{"formula": "Sr2CaWO6", "sg": "Pmmn", "xc": "TPSS", "remark": "doubtful: it includes the strain energy of another functional's geometry", "energy relative to the P21/c structure [meV/atom]": 58.95}
{"formula": "Mg3PSb", "sg": "P3m1", "xc": "PBEsol", "energy of formation [eV/atom]": -0.47}
{"formula": "MnFe3Pt4", "sg": "#139", "xc": "revTPSS", "remark": "not the ground state", "density of states within about 0.2 eV of the Fermi level [states/eV per atom]": 0.864, "spin polarisation near the Fermi level [%]": -43.16, "largest spin moment on one atom [μB]": 3.526}
{"formula": "B-tantalum pentoxide", "case": "at 6 GPa", "xc": "vdW-DF-cx", "volume [Å³/atom]": 11.4, "experimental value": "Ta2O5 (Pmmm) at ambient pressure: volume = 12.73 Å³/atom (diffraction)"}
{"formula": "PdSeS", "sg": "#29", "case": "(001) biaxial strain, ε = -0.75%", "xc": "rVV10", "lowest optical phonon at the zone centre (negative if imaginary) [cm⁻¹]": 28.79}
{"formula": "HfPd2Te4Se2", "sg": "#156", "case": "(0001) biaxial strain, ε = -0.8%", "xc": "PBE+D3(BJ)", "strain normal to the (0001) plane [%]": 0.778}
{"formula": "VNbC2", "sg": "#187", "xc": "PBE", "density of states within about 0.2 eV of the Fermi level [states/eV per atom]": 0.608, "mean Fermi velocity [10⁵ m/s]": 4.200}
{"formula": "CeLaTe6", "case": "isolated sheet, +0.5% equibiaxial in-plane strain", "xc": "PET-OMat-S (machine-learned potential)", "energy relative to the unstrained cell [meV/atom]": 0.680, "mean in-plane stress, positive in tension [N/m]": 0.883}
{"formula": "LiMnVF6", "sg": "#102", "case": "under biaxial strain of -2.25% in the (110) plane, other dimensions fixed", "xc": "r²SCAN", "net moment [μB/atom]": 0.78}
{"formula": "Ga4SeTe5", "sg": "Cm", "xc": "rev-vdW-DF2", "density of states within about 0.2 eV of the Fermi level [states/eV per atom]": 0.292}
{"formula": "CuAu-ordered silver indium selenide", "sg": "#115", "case": "(110) biaxial strain, ε = +1.5%", "xc": "MACE-MPA-0+D3(BJ) (machine-learned potential)", "energy relative to the unstrained cell [meV/atom]": 0.666, "mean in-plane stress, positive in tension [GPa]": 0.259}
{"formula": "ordered Ba1.5Sr0.5ZrO4", "sg": "#38", "case": "+1.5% uniaxial deformation along [001]", "xc": "rigid-ion Morse (force field)", "energy relative to the unstrained cell [meV/atom]": 1.991, "uniaxial stress, positive in tension [GPa]": 2.488}
{"formula": "ordered AlP0.5As0.5", "sg": "#115", "case": "(001) biaxial strain, ε = +2.4%", "xc": "PBE", "remark": "doubtful", "mean electronic relative permittivity": 8.986}
{"formula": "SnZn4S3Se2", "sg": "R3m", "xc": "PBE", "mean electron mass [m_e]": 0.82}
{"formula": "LaTiO2Se", "sg": "#123", "case": "using the LaTiO2S cell parameters", "xc": "SCAN", "calculated band gap [eV]": 0.00}
{"formula": "MgLa2GeO6", "sg": "#123", "xc": "PBEsol", "energy of formation [eV/atom]": -2.88}
{"formula": "W4Hf3Si5", "sg": "Cm", "case": "-0.75% biaxial strain in the (001) plane", "xc": "PBE", "density of states within about 0.4 eV of the Fermi level [states/eV per atom]": 0.498, "energy relative to the unstrained cell [meV/atom]": 1.540, "mean in-plane stress, positive in tension [GPa]": -2.017}
{"formula": "iridium oxide (IrO2)", "sg": "#136", "xc": "PET-MAD-S 1.6 (machine-learned potential)", "volume [Å³/atom]": 10.6, "experimental value": "volume = 10.68 Å³/atom (diffraction)"}
{"formula": "GeSi5", "sg": "#156", "case": "(0001) biaxial strain, ε = -1%", "xc": "Tersoff (force field)", "volume [Å³/atom]": 20.1}
{"formula": "Ni", "sg": "Fm-3m", "xc": "PBEsol", "volume [Å³/atom]": 10.4, "experimental value": "volume = 10.94 Å³/atom (diffraction)"}
{"formula": "NaGeI3", "sg": "R3m", "xc": "r²SCAN", "density [g/cm³]": 3.479, "mean distance to the nearest neighbour [Å]": 2.827, "lattice constant a [Å]": 8.338, "lattice constant c [Å]": 11.33, "mean distance from the Na site to its 12 nearest neighbours [Å]": 4.229}
{"formula": "LiMnRhF6", "sg": "#102", "xc": "PBE+U", "energy of formation [eV/atom]": -2.56}
{"formula": "In3P2As", "sg": "#25", "case": "under biaxial strain of +2% in the (001) plane, other dimensions fixed", "xc": "GFN1-xTB (tight binding)", "energy relative to the unstrained cell [meV/atom]": 8.573, "mean in-plane stress, positive in tension [GPa]": 2.436}
{"formula": "NbV4Mo", "sg": "#216", "xc": "PBEsol", "remark": "doubtful", "density of states within about 0.2 eV of the Fermi level [states/eV per atom]": 0.580}
{"formula": "TiMo5", "sg": "#123", "case": "+1% uniaxial deformation along [100]", "xc": "PBE", "calculated band gap [eV]": 0.00}
{"formula": "Au2CuClBr2", "sg": "#156", "xc": "PBE+D3(BJ)", "energy of formation [eV/atom]": 0.00}
{"formula": "ordered GaP0.5As0.5", "sg": "#115", "case": "(100) biaxial strain, ε = +1%", "xc": "PBE", "hole mass (harmonic mean over directions) [m_e]": 0.100, "energy relative to the unstrained cell [meV/atom]": 2.078, "mean in-plane stress, positive in tension [GPa]": 1.500}
{"formula": "ordered SrHf0.5Ti0.5N2", "sg": "#12", "xc": "revPBE", "remark": "doubtful: so small a gap may close between the k-points", "calculated band gap [eV]": 0.09}
{"formula": "Cu3S2Se", "sg": "#156", "xc": "r²SCAN", "volume [Å³/atom]": 18.1}
{"formula": "TiSiC2", "sg": "#156", "xc": "r²SCAN", "energy of formation [eV/atom]": -0.26}
{"formula": "cubic perovskite potassium tantalate", "case": "(001) biaxial strain, ε = -3%", "xc": "PBEsol", "volume [Å³/atom]": 12.0, "experimental value": "unstrained KTaO3 (Pm-3m): volume = 12.69 Å³/atom (298 K, diffraction)"}
{"formula": "ordered In0.4Al0.6As", "sg": "#160", "xc": "PBE", "hole mass (harmonic mean over directions) [m_e]": 0.102}